Calculated properties

PdNiInSn in P4mm was studied in SevenNet-0 (machine-learned potential), where its formation energy equals -0.21 eV atom⁻¹. Within DFT-r2SCAN, TiAgAl3 in P3m1 (at a pressure of 10 GPa) is found to have an electronic density of states near the Fermi level (within about 0.2 eV) of 0.544 states/eV per atom. Within BEEF-vdW, TiAsS4 in P2/m is found to have an optical reflectance for 589 nm light of 27.48 %, a refractive index at a wavelength of 589 nm of 2.557, an extinction coefficient at 589 nm of 1.205, a refractive index at a wavelength of 193 nm of 0.768 and an extinction coefficient at 193 nm of 2.303. Within DFT-r2SCAN, Rh3Ni3Ag2Al8 in P4/mmm (with the lattice vectors of Rh3Ni3Cu2Al8) is found to have a second-order elastic constant C33 of 277.2 GPa, a second-order elastic constant C44 of 127.4 GPa, a Voigt-Reuss-Hill Poisson ratio ν_VRH of 0.339, a polycrystalline longitudinal elastic wave velocity vl of 6.557 km/s, an aggregate shear-wave velocity VS of 3.239 km/s and a θD from elastic constants of 464.9 K. NbSn3S2Se6 in P2/m was studied in r2SCAN+rVV10, where its shortest S–neighbor distance in the first coordination shell equals 2.574 Å and its maximum distance from S to its first-shell neighbors equals 2.618 Å. CrRh2Se4 in C2/m (↑↑↓ spin order) was studied in TM, where its net spin moment equals 0.16 μB/atom. La2Cu2Au3 in C2/m (at a pressure of 2 GPa) was studied in DFT-PBEsol, where its electronic density of states near the Fermi level (within about 0.2 eV) equals 0.597 states/eV per atom. Within DFT-r2SCAN, BeMnO2 in I-42d (remark: not the ground state) is found to have a polycrystalline shear modulus in the Voigt-Reuss-Hill approximation of 64.16 GPa, an E_VRH of 170.3 GPa, a second-order elastic constant C11 of 260.7 GPa, a second-order elastic constant C12 of 133.0 GPa, a second-order elastic constant C13 of 142.3 GPa and a second-order elastic constant C33 of 168.3 GPa. Within MACE-MPA-0+D3(BJ) (machine-learned potential), LuScGe2O7 in C2 is found to have a K0 of 143 GPa. Within DFT (LDA), AgCrTeF2 in P4/mmm (↑↑↓ spin order) (remark: doubtful) is found to have a ΔE relative to the FM-initialised state of 50.52 meV per Cr atom. CdZnGeSe4 in I-4 (-4.5% biaxial strain in the (001) plane) was studied in TASK, where its calculated direct gap Eg,dir equals 2.029 eV. Within r2SCAN0, CF5NS2 in P-1 (+2% biaxial strain in the (100) plane, other dimensions held) is found to have a calculated direct gap Eg,dir of 5.803 eV. Within DFT-r2SCAN, ordered ZnSe0.5Te0.5 in R3m (ordered R3m structure with 50% unlike-atom pairs) is found to have a relative energy taking the R3m atomic ordering with 25% unlike-species pairs as zero of 1.925 meV/atom. Within DFT-HSE06, TiZrCN in R3m (uniaxial strain ∥ [1-100]: -2.4%) is found to have a calculated E_gap of 0.00 eV. Ti5WRe4 in P4/mmm (at a pressure of 4 GPa) was studied in DFT-r2SCAN, where its V/N equals 14.9 A^3/atom. BeCd2Te2Se in Cm was studied in DFT-PBEsol, where its aggregate shear-wave velocity VS equals 1.714 km/s and its θD from elastic constants equals 188.8 K. As measured, ZnS (zincblende, F-43m) has a band gap of 3.66 eV (300 K). ZnS in P3m1 was studied in r2SCAN+D3(BJ), where its calculated E_gap equals 2.71 eV. In the lab, CaWO4 (I41/a) shows a volume of 13.02 Å³/atom (298 K, diffraction). scheelite CaWO4 was studied in DFT-HSE06, where its V/N equals 13.2 A^3/atom. EuPd2Si2 in P4/nmm was studied in MACE-MPA-0 (machine-learned potential), where its formation energy equals -0.79 eV atom⁻¹. Within DFT-r2SCAN, Cr2NbWN4 in P3m1 (under biaxial strain of +0.8% in the (0001) plane) (remark: doubtful) is found to have a strain energy Es of 2.208 meV/atom. Sc2FeIn4Sn2 in I4/mmm was studied in MACE-MPA-0 (machine-learned potential), where its formation energy equals -0.19 eV atom⁻¹. Within rev-vdW-DF2, Mg2Ga2S5 in P-3m1 (+2% biaxial strain in the (0001) plane, other dimensions held) is found to have a strain energy Es of 6.777 meV/atom and an average in-plane stress (tensile positive) of 2.722 GPa. Within DFT-PBEsol, CeLi2Zn3 in P6/mmm is found to have a net spin moment of 0.15 μB/atom. Within DFT-r2SCAN, La4In2O in I4/mmm is found to have a second-order elastic constant C33 of 74.27 GPa, a second-order elastic constant C44 of 18.63 GPa, a Voigt-Reuss-Hill Poisson ratio ν_VRH of 0.299, a polycrystalline longitudinal elastic wave velocity vl of 3.803 km/s, an aggregate shear-wave velocity VS of 2.037 km/s and a θD from elastic constants of 217.3 K. Ga2GeO5 in Pnnm was studied in DFT-PBEsol, where its V/N equals 12.4 A^3/atom. Within DFT-r2SCAN, Pt7Ge3Si in P-6m2 (remark: doubtful: it relaxed to a cell whose proportions differ from the given one's by over 8%) is found to have a V/N of 16.1 A^3/atom. Within DFT-r2SCAN, MnNbGaC in P-6m2 is found to have a K0 of 147 GPa. Co7Pb in I4/mmm was studied in PBEsol+DMFT, where its highest long-lived on-site d-electron moment in the paramagnetic (PM) phase equals 0.799 μ_B, its max. instantaneous d moment equals 1.617 μ_B and its mass enhancement m*/m equals 2.326. Within MS1, CsLiTeSe in P3m1 is found to have a formation energy of -0.84 eV atom⁻¹. Within DFT-PBEsol, CrVCo4Al2 in R-3m is found to have a V/N of 11.4 A^3/atom. P4SO6 in P21/c (at 3 GPa) was studied in rVV10, where its minimum optical phonon frequency ω_min at the Γ point (imaginary modes negative) equals 58.15 1/cm. Au3Cu4Si in P4/mmm was studied in TM, where its electronic density of states near the Fermi level (within about 0.2 eV) equals 0.302 states/eV per atom.